We ran WC on CuRh3 in Pm-3m (remark: doubtful) and found that its average DOS within approximately ±0.4 eV of the Fermi level is 1.475 states/eV per atom.

When TaVC2 in P-6m2 is calculated with GGA-PBEsol, the average DOS within approximately ±0.2 eV of the Fermi level is 0.559 states/eV per atom, the ⟨vF⟩ is 4.536 10⁵ m/s, the direction-averaged ωp is 5.465 eV, the free-carrier plasma energy in the ab plane is 4.684 eV, the Drude plasma energy ħω_p along the c axis is 6.761 eV and the (ρλ)_avg over directions is 8.489 10⁻¹⁶ Ω m².

We ran LAK on LiO3Br in R3m (remark: doubtful: it includes the strain energy of another functional's geometry) and found that its enthalpy of formation is -0.7 eV per atom. As measured, LiO3Br (phase not stated) has a formation enthalpy of -0.7388 eV/atom (single crystal, 298 K).

We ran GW (G0W0@PBEsol) on B1 MgO (pressure: 1.5 GPa) and found that its computed energy band gap is 7.3 eV. As measured, MgO (rock-salt, Fm-3m) at ambient pressure has a band gap of 7.8 eV (approximate).

When AlB2-type NbB2 in P6/mmm is calculated with GGA-PBEsol, the lowest zone-centre optic mode frequency (negative when imaginary) is 433.3 cm^-1, the 300 K lattice-scattering resistivity in the basal plane is 8.634 μΩ cm, the c-axis electron-phonon resistivity at 300 K is 8.391 μΩ cm, the electron-phonon coupling strength λ is 0.686 and the 300 K electron mean free path is 7.689 nm. As measured, NbB2 (P6/mmm) has a resistivity of 12 μΩ cm (298 K, probably sintered sample), a resistivity of 12 μΩ cm (C32, hexagonal) and an electron–phonon coupling constant of 0.36 (polycrystal, by McMillan's formula, McMillan formula from calorimetric Tc and Debye temperature).

We ran GGA-PBE on antifluorite Na2Te (-2.4% (001) biaxial strain, out-of-plane dimension fixed) and found that its computed energy band gap is 2.1 eV.

When zincblende ZnS (pressure: 10 GPa) is calculated with GW (G0W0@PBEsol), the computed lowest direct band-gap energy E_dir is 3.843 eV. As measured, ZnS (zinc blende, F-43m) at ambient pressure has a band gap of 3.68 eV (direct, bulk).

When zincblende AlAs (-0.5% uniaxial deformation along [001]) is calculated with PET-MAD-S 1.6 (machine-learned potential), the energy difference ΔE with respect to the unstrained lattice is 0.107 meV/atom and the uniaxial tensile stress (negative in compression) is -0.324 GPa.

When antiperovskite La3InN in Pm-3m is calculated with optB88-vdW, the computed energy band gap is 0.0 eV.

We ran GGA-PBEsol on sinoite (Si2N2O) and found that its computed lowest direct band-gap energy E_dir is 4.936 eV.

When zincblende GaAs (-3% (001) biaxial strain, out-of-plane dimension fixed) is calculated with GGA-PBE, the energy difference ΔE with respect to the unstrained lattice is 20.34 meV/atom and the mean biaxial stress (tension positive) is -4.885 GPa.

When BeZnS2 in P3m1 (+3% uniaxial strain along [0001]) is calculated with GGA-PBEsol, the avg. transverse strain εT is -0.629 %.

When Sr2ZnN2 in I4/mmm is calculated with PET-OMAD-S (machine-learned potential), the volume is 19 Å3/atom. As measured, it has a volume of 19.24 Å³/atom (diffraction).

We ran GGA-PBEsol on antifluorite Li2Te and found that its lowest zone-centre optic mode frequency (negative when imaginary) is 261.7 cm^-1, its orientation-averaged phonon thermal conductivity at 300 K is 8.763 W/(m·K) and its isotopically pure lattice thermal conductivity κ_pure at 300 K, averaged over x, y and z is 9.493 W/(m·K).

When NaCl-type SrTe (pressure: 1 GPa) is calculated with GGA-PBEsol, the volume is 35 Å3/atom.

We ran r2SCAN+rVV10 on hexagonal graphite (C) (shear strain of +3% between the [1-100] and [11-20] directions) and found that its energy difference ΔE with respect to the unstrained lattice is 10.39 meV/atom and its shearing stress is 13.27 GPa.